Computed values

Compound, Space group, System, Method, Remark, Result, experiment
tetragonal Sr₂TiNbO₆, P4/mmm, -1% (001) biaxial strain, RPBE, "doubtful: the k-mesh, or the interpolation on it, may be too coarse", N(E) within ~0.2 eV of EF 0.204 states/eV per atom, -
cubic tungstic oxide, Pm3̄m, under uniaxial strain of -1% in the [001] direction, rev-vdW-DF2, -, V/N 13.6 Å³ per atom, unstrained WO3 (P21/c): volume = 13.22 Å³/atom (diffraction)
orthorhombic Sr₂HfTiO₆, Amm2, -, DFT (PBE), doubtful, electron effective mass m* 2.24 m0, -
hexagonal germanium oxide, -, -, DFT-LDA, -, enthalpy of formation -1.90 eV atom⁻¹, "formation enthalpy = -131.7 kcal/mol, or -1.904 eV/atom (quartz type)"
ScIn3N4, Pm-3m, -, DFT (PBEsol), -, V/N 12.3 Å³ per atom, -
trigonal TiNbAlC, P3̄m1, +3.6% axial strain along [0001] at fixed cross-section, DFT (PBE), -, N(E) within ~0.2 eV of EF 0.312 states/eV per atom; E(ε) − E(0) 15.02 meV/atom; longitudinal stress in uniaxial tension (+) or compression (−) 9.143 GPa, -
cubic zirconium oxide, -, -, DFT-LDA, -, computed direct band gap 3.637 eV, "ZrO2 (monoclinic, P21/c): smallest direct gap = 5.3 eV (electron energy loss spectroscopy)"
tetragonal BaPbSn₂O₆, P4/mmm, under uniaxial strain of +1% in the [001] direction, WC, -, computed energy gap 0.68 eV, -